Computed values

We ran r2SCAN on molybdenum (Mo) and found that its density of states within about 0.4 eV of the Fermi level is 0.570 states/eV per atom. We ran PBE on the (001) surface of BiS2 (space group C2/m) (4.4 Å film) and found that its electron affinity is 4.12 eV. When Mg2GeSiN4 (space group P2_1, No. 4) is calculated with PET-OMat-S (machine-learned potential), the shear modulus (Hill average) is 95.68 GPa, the Young's modulus (Hill average) is 238.4 GPa, the highest zone-centre vibration of the computed cell is 878.7 cm⁻¹, the Poisson's ratio (Hill average) is 0.246, the longitudinal speed of sound in a polycrystal is 8.733 km/s and the transverse speed of sound in a polycrystal is 5.068 km/s. When a neutral vacancy on the Si sublattice (V_Si) in ordered Ge1.5Si1.5N4 (space group R3, No. 146) (28-atom simulation cell) is calculated with mBJ (remark: doubtful), the calculated widest gap near the Fermi level is 1.750 eV. When a nanosheet of ordered Zr0.75Ti0.25Se2 (space group Pmm2, No. 25) (1L) is calculated with PBE+D3(BJ), the calculated band gap is 0.35 eV. We ran PBEsol on a neutral vacancy on the Te sublattice (V_Te) in TaSTe (space group I-4m2, No. 119) (24-atom simulation cell) and found that its mean outward shift of the defect site's first shell of neighbours is 0.127 Å and its largest shift of a host atom is 0.173 Å. When the (11-20) surface plane of Co6Cu (space group R-3m, No. 166) (film thickness 3.7 Å) is calculated with PBEsol, the surface energy is 2.78 J/m2. We ran PBE on the (11-20) surface plane of molybdenum hemicarbide (Mo2C) (space group P-3m1, No. 164) (film thickness 7.7 Å) and found that its surface energy is 3.01 J/m2. When a nanosheet of ordered SnS1.5Se0.5 (space group Cm, No. 8) (number of layers: 2) is calculated with LDA (remark: doubtful), the ionization potential is 6.34 eV. We ran SevenNet-0 (machine-learned potential) on MgZnGaAl3O8 (space group R3m, No. 160) and found that its formation energy is -2.62 eV/atom. Measurements on WS2 (R3m) find an ionisation energy of 5.74 eV (film, 1 layer). When a nanosheet of rhombohedral tungsten disulphide (number of layers: 2) is calculated with HSE06@PBE (remark: doubtful), the ionization potential is 5.41 eV. When bulk BaLi2GeS4 (tetragonal, I-42m) is measured, the band gap is 3.66 eV. When the (100) surface plane of BaLi2GeS4 (space group I-42m, No. 121) (film thickness 13.4 Å) is calculated with PBE, the calculated band gap is 2.17 eV. When NbWS2Se2 (space group Pm) is calculated with r2SCAN+rVV10, the density of states within about 0.4 eV of the Fermi level is 0.432 states/eV per atom. When HfSnO4 (space group I4_1/amd, No. 141) is calculated with MACE-MPA-0 (machine-learned potential), the volume is 13.4 Å³/atom. When the (010) surface plane of SnGeSi (space group Cm, No. 8) (8.4 Å slab, dangling bonds saturated with H) is calculated with LDA, the calculated smallest direct gap is 1.196 eV. We ran PET-MAD-S 1.6+D3(BJ) (machine-learned potential) on a neutral vacancy on the Te sublattice (V_Te) (next to 3 Bi) in BiSbSeTe2 (space group R3m, No. 160) (35-site supercell, all Δμ = 0 relative to the elemental phases) and found that its formation energy is 1.77 eV. When CuPt-ordered In0.5Ga0.5Sb is calculated with PBE, the lattice constant a is 4.534 Å and the lattice constant c is 22.25 Å. As measured, PbTe (Fm-3m) has a band gap of 0.3 eV (rock-salt). We ran PBE0@PBE on rock-salt lead(II) telluride (space group Fm-3m, No. 225) and found that its calculated band gap is 1.74 eV. When ordered Al0.5Ga0.5 (space group P4/mmm, No. 123) is calculated with rVV10, the calculated band gap is 0.00 eV. We ran PET-OMAD-S+D3(BJ) (machine-learned potential) on the (11-20) surface plane of AlB2P3 (space group P3m1, No. 156) (film thickness 6.8 Å) and found that its surface energy is 1.50 J/m2. We ran LDA on a substitutional P impurity at the Ge site (P_Ge) in ordered Sn0.375Si0.125Ge0.5 (space group P-43m, No. 215) (with 6.25% phosphorus) and found that its density of states within about 0.4 eV of the Fermi level is 0.138 states/eV per atom. When the (110) surface of Ta (space group Im-3m) (11.6 Å film) is calculated with PBEsol, the density of states within about 0.2 eV of the Fermi level is 1.327 states/eV per atom. We ran r2SCAN on the (10-10) surface plane of RhCo (space group R-3m, No. 166) (film thickness 5.3 Å) (remark: doubtful: it includes the strain energy of another functional's geometry) and found that its surface energy is 2.31 J/m2. When the (11-20) surface plane of ordered Si0.5Ge0.25Sn0.25 (space group P3m1, No. 156) (6.1 Å slab, dangling bonds saturated with H) is calculated with PBEsol, the distance between the film's outermost nuclei other than H is 4.205 Å and the shortest distance between two atoms other than H is 2.358 Å.